Calculated properties

crystal  space group  system  method  remark  result  experiment
ordered In0.75Al0.25Sb  P3m1, no. 156  -  HSE06  -  theoretical width of the largest electronic gap close to E_F 0.666 eV; theoretical energy gap between occupied and unoccupied states 0.666 eV  -
In3Pt2  P-3m1, no. 164  iron on the indium site (6-fold site), 1 of 18 replaced  r²SCAN  doubtful  substitutional energy 1.02 eV  -
Pt2Ni2Cu5Al  C2  Au substituting for Cu (next to 2 Al, 6 Cu, 2 Ni and 2 Pt), 1 in 15  r²SCAN+rVV10  -  substitutional energy 0.23 eV  -
Al2CuCoRu2  P4/mmm, no. 123  -  PBEsol  -  formation energy from the elements -0.23 eV per atom  -
MoZnF6 (11-20)  R-3, no. 148  5.2 Å slab  HSE06  -  theoretical energy band gap 3.47 eV  -
AlV2C MAX phase  -  chlorine on the carbon site, 1 of 8 replaced  HSE06  -  substitutional energy 4.02 eV  -
Rh2TaMg (1 1 0)  P4/mmm, no. 123  4.3 Å slab  HSEsol+SOC  -  vacuum work function 4.31 eV  -
V3W3N4  P4mm  (110) surface, 6.1 Å film  PET-MAD-S 1.6 (machine-learned potential)  -  surface energy γ 2.10 J/m2  -
NiPdCoFe (1 1 0)  P4mm, no. 99  3.6 Å slab  r²SCAN  doubtful: it includes the strain energy of another functional's geometry  surface energy γ 2.02 J/m2  -
Bi2In3Ca (0 0 1)  C2/c, no. 15  4.5 Å slab  HSE06  -  theoretical energy band gap 0.00 eV  -
MoV11 (0 0 1)  Immm, no. 71  12.6 Å slab  SevenNet-l3i5 (machine-learned potential)  -  surface energy γ 2.50 J/m2  -
SnAt2  P63mc, no. 186  nanosheet, thickness 1 layer  TASK  -  ionization potential (IP) 5.58 eV  -
Al4GaBN6  P3, no. 143  carbon on the nitrogen site (site 1 of 4), 1 of 18 replaced  r²SCAN  -  substitutional energy 4.93 eV  -
Mo2Ti3WC6 (1 1 0)  C2/m, no. 12  8.6 Å slab  HSE06  -  average DOS within approximately ±0.2 eV of the Fermi level 0.292 states/eV per atom  -
La2C2O  -  (010) film, about 9 Å thick (on the ordered crystal's own axes)  r²SCAN  -  vacuum work function 2.02 eV  -
AgCu2Al3In  Amm2  -  PET-OMat-S (machine-learned potential)  doubtful: the cell and its end members may not have kept one structure  AgCu2Al4–AgCu2In4 mixing energy (I4mm endmembers as reference) 48.62 meV/atom  -
PtLaGe2 (0 0 1)  Cmcm, no. 63  6.6 Å slab  SG4  -  average DOS within approximately ±0.2 eV of the Fermi level 0.817 states/eV per atom  -
GaCu2Zr  P63/mmc, no. 194  -  PBEsol  -  average DOS within approximately ±0.4 eV of the Fermi level 0.426 states/eV per atom  -
ZnCaAsCl  R-3m, no. 166  nanosheet, thickness 1 layer  rVV10  -  cleavage energy E_cl 0.27 J/m2  -
PdAg2GaF6  P-1  (110) surface, 9.7 Å film  HSE12s  doubtful: the cells may differ in a second way, such as a distortion that only some of them made, so their differences needn't come from the stated change  vacuum work function 6.25 eV  -
Cu4Ge  I4/m  -  HSEsol  -  theoretical energy band gap 0.00 eV  -
TlRuTeO6  P312, no. 149  neutral helium in an interstitial position, 27-site supercell  HSE12  -  total magnetic moment per cell 3.074 μB; max. atomic spin moment m_s 1.209 μB  -
InYGeS4  P21, no. 4  neutral indium-on-yttrium antisite, 28-site supercell  HSE06  -  theoretical width of the largest electronic gap close to E_F 1.541 eV; theoretical energy gap between occupied and unoccupied states 1.541 eV  -
MnIr8  I4/mmm  neutral N interstitial, 27-atom cell, Mn-rich  mBEEF  doubtful: it includes the strain energy of another functional's geometry  formation energy E_f 2.90 eV  -
HfTiSi2O8  Cm  neutral O vacancy (site 3 of 8), 36-atom cell  HSE06  doubtful: differences from other cells or methods may come from unequal k-meshes, smearings or other settings  max. atomic spin moment m_s 0.752 μB  -
Cd2BaCs2Te4 (0 1 0)  C2/m, no. 12  9.4 Å slab  r²SCAN  -  ionization potential (IP) 3.94 eV  -
ordered Cs0.75Rb0.25Se3  P1, no. 1  -  r²SCAN  -  effective mass of electrons 1.04 mₑ  -
MnSrGe  P4/nmm, no. 129  -  HSE12  -  average DOS within approximately ±0.2 eV of the Fermi level 0.303 states/eV per atom; spin polarization near E_F -9.33 %; max. atomic spin moment m_s 4.073 μB  ordered moment 3.29 μB (for Mn, at a low temperature, by neutron diffraction)
SnCu3  P63/mmc, no. 194  iridium on the copper site, 1 of 18 replaced  TM  -  average DOS within approximately ±0.4 eV of the Fermi level 0.316 states/eV per atom  -
Sr2Zn2Sb2O  P63/mmc  In substituting for Zn, 1 in 12  r²SCAN  -  lattice parameter a 4.494 angstrom; cell length c 19.61 angstrom; average distance from the dopant site to its nearest neighbor 2.180 angstrom; lattice volume change on a per-atom basis 1.271 %  -
SnRhZr6  Pm-3, no. 200  neutral zirconium-on-tin antisite, 32-site supercell  LDA  -  average DOS within approximately ±0.4 eV of the Fermi level 1.212 states/eV per atom  -
Cs2Te3 (1 1 0)  Cmc21, no. 36  13.7 Å slab  r²SCAN  -  mean NN distance 3.199 angstrom; slab thickness d between the centres of the outermost atoms 13.11 angstrom; min. internuclear distance 2.763 angstrom  -